Calculated properties

Formula  Space group  measured  Functional  Atomic volume [Å3/atom]
C$_{6}$H$_{16}$O$_{14}$  P-1  volume 7.50 Å³/atom (295 K, diffraction)  r2SCAN+D3(BJ)  7.2
Hf$_{3}$Zr$_{3}$PtCu  R3  -  PET-OMat-S (machine-learned potential)  20.0
Sn$_{3}$Pb$_{3}$Se$_{5}$Te  P3m1  -  SCAN+rVV10  29.0
Ni$_{5}$Ge  C2/m  -  DFT (PBEsol)  10.7